Simulation summary

compound, symmetry, experimental value, theory, volume [Å³ per atom]
rock-salt YAs, Fm-3m, volume = 24.21 Å³/atom (diffraction), DFT (r2SCAN), 25
Ho3AsS2, "Immm, No. 71", -, DFT (r2SCAN), 22
intermetallic GdPt3, "Pm-3m, No. 221", volume = 17.12 Å³/atom (diffraction), DFT (r2SCAN), 17
intermetallic Sr3Rh2, "Cmmm, No. 65", -, DFT (r2SCAN), 32
In2F3, C2/m, -, r2SCAN+rVV10, 17
WGeAs, "C2/m, No. 12", -, DFT (r2SCAN), 17
titanium vanadium oxide (Ti2VO5), "Cmcm, No. 63", -, DFT (r2SCAN), 11
intermetallic Ta8Ir, "R-3, No. 148", -, optB86b-vdW, 17
Mn2SiO4, I-42d, Mn2SiO4 (Pnma): volume = 11.62 Å³/atom (diffraction), DFT (r2SCAN), 12
RhPdSn, Pnma, -, DFT (r2SCAN), 16
Co2N, Pnnm, volume = 9.52 Å³/atom (diffraction), DFT (r2SCAN), 9
nickel vanadium sulfide (NiV4S8), "C2/m, No. 12", -, DFT (r2SCAN), 17
Ag2HgSiTe2Se2, "C2, No. 5", -, r2SCANh, 28
gallium phosphide (GaP), -, volume = 20.24 Å³/atom (diffraction), r2SCANh, 20
cesium silver yttrium bromide (Cs2AgYBr6), "Fm-3m, No. 225", -, hybrid DFT (HSE06), 37
tin oxide (Sn5O6), "P21/c, No. 14", -, r2SCAN+rVV10, 17
La2ZnO4, Cmce, -, r2SCANh, 14
Sr(SH)I, "P63mc, No. 186", -, r2SCAN+rVV10, 29
Mg5(PO4)3F, "P63/m, No. 176", -, DFT (r2SCAN), 10
lanthanum gallium telluride (La2GaTe), "Cmcm, No. 63", -, r2SCAN+rVV10, 31
indium tin sulfide (InSn2S4), "Cmmm, No. 65", -, DFT (r2SCAN), 24
vanadium nitride (V2N), "P-3m1, No. 164", -, DFT (r2SCAN), 10
CrB-type HfAl, Cmcm, -, DFT (PBEsol), 18
CsPrP4O12, "P21/c, No. 14", "volume = 14.28 Å³/atom (298 K, diffraction)", r2SCAN0, 14